Simulation summary

LiNbIrTl [F-43m] by PBEsol -> elastic stiffness coefficient c44 84.20 GPa, Poisson's ratio νH in the Hill approximation 0.341, longitudinal sound velocity vl (polycrystalline) 4.361 km s⁻¹, transverse wave speed cT in a polycrystalline solid 2.143 km s⁻¹, elastic Debye temperature θD 284.7 K
Ba3Mn2FeO9 [P3m1], biaxial ε∥ = +0.75%, (0001) plane by PBEsol -> near-Fermi-level density of states (DOS, window half-width ≈ 0.4 eV) 0.419 states/eV per atom, spin polarization P close to the Fermi level 32.71 %, largest single-site spin moment (m_max) 3.096 μB, energy difference ΔE with respect to the unstrained lattice 1.231 meV per atom, direction-averaged in-plane stress σip (positive for tension) 2.446 GPa
RbKZnSe [F-43m] by MS-B86bl -> enthalpy of formation -0.5 eV per atom
Sc6AlGaO [I-4m2] by HSE03+SOC -> near-Fermi-level density of states (DOS, window half-width ≈ 0.4 eV) 0.867 states/eV per atom
Sc2FeAlC [P4/mmm], 6 GPa by LDA -> atomic volume 14 A^3/atom
CsSiS3 [P-1] by PET-OMat-S (machine-learned potential) -> B0 21 GPa
Na2InBiCl6 [R3] by MGGAC (remark: doubtful) -> hole effective mass (harmonic mean over directions) 2.328 m_0
Cd2Hg2Te3S [P1], -1% uniaxial strain parallel to [001] by HSE06 -> a 6.422 Å, lattice constant b 6.343 Å, unit cell dimension c 7.838 Å, D_calc 6.614 g/cm^3, mean nearest-neighbour (NN) spacing 2.676 Å, smallest first-neighbour distance of tellurium 2.810 Å
Nb3Cr5 [Im-3m] by PET-OMat-S (machine-learned potential) -> enthalpy of formation 0.1 eV per atom
CoPt2Zn [P4mm] by PBEsol -> atomic volume 13 A^3/atom
ZrTiCu [P4/nmm] by SevenNet-l3i5 (machine-learned potential) -> lowest zone-centre optic mode frequency (negative when imaginary) 79.89 cm⁻¹
stibivanite (Sb2VO5) [C2/c], spins alternating (001) planes by r2SCAN -> magnetic moment per atom 0.0 μB per atom
InPbI3 [Cmcm] by LAK -> atomic volume 45 A^3/atom
InScZnO4 [R3m] by AM05 -> computed lowest direct bandgap 1.862 eV
Cr2NiB2 [Immm] by PBEsol (remark: without LO-TO splitting) -> highest-frequency Γ mode without LO–TO splitting 842 cm⁻¹
C7H3F2N [P21/m], 1 GPa by HSE06+D3(BJ) -> atomic volume 11 A^3/atom; vs observed: C7H3F2N (P21/m) at ambient pressure: volume = 11.80 Å³/atom (172 K, diffraction)
ZnSc2GeO6 [P-3m1] by rev-vdW-DF2 -> Voigt–Reuss–Hill shear modulus 22.93 GPa, Young's modulus E in the Hill approximation 63.88 GPa, elastic stiffness coefficient c11 171.3 GPa, elastic stiffness coefficient c12 137.7 GPa, elastic stiffness coefficient c13 70.06 GPa, elastic stiffness coefficient c33 94.61 GPa
FePt3 [I4/mmm], (001)-plane biaxial strain: +1.5%, cell clamped out of plane by r²SCAN+rVV10 -> magnetic moment per atom 1.1 μB per atom; vs observed: unstrained FePt3 (disordered, Fm-3m): saturation moment per atom = 1 μB (disordered by plastic deformation, 24.9 at.% Fe)
TiSn2Se6 [R-3] by OFR2 -> near-Fermi-level density of states (DOS, window half-width ≈ 0.2 eV) 0.257 states/eV per atom
CoRh [Pnma] by r2SCAN -> enthalpy of formation 0.0 eV per atom
ScHf2TiC4 [P2/m] by PBEsol -> enthalpy of formation -0.8 eV per atom
GaAl5P5As [P3m1], -3.6% biaxial strain in the (0001) plane, other dimensions held by MS2 -> hole effective mass (harmonic mean over directions) 0.412 m_0
PdPt2AsTe [P21/m] by HSE06 -> near-Fermi-level density of states (DOS, window half-width ≈ 0.2 eV) 0.321 states/eV per atom
Ag2CdSnSTe3 [Cm], ordered Cm structure with 50% unlike-atom pairs by PBEsol -> B0 47 GPa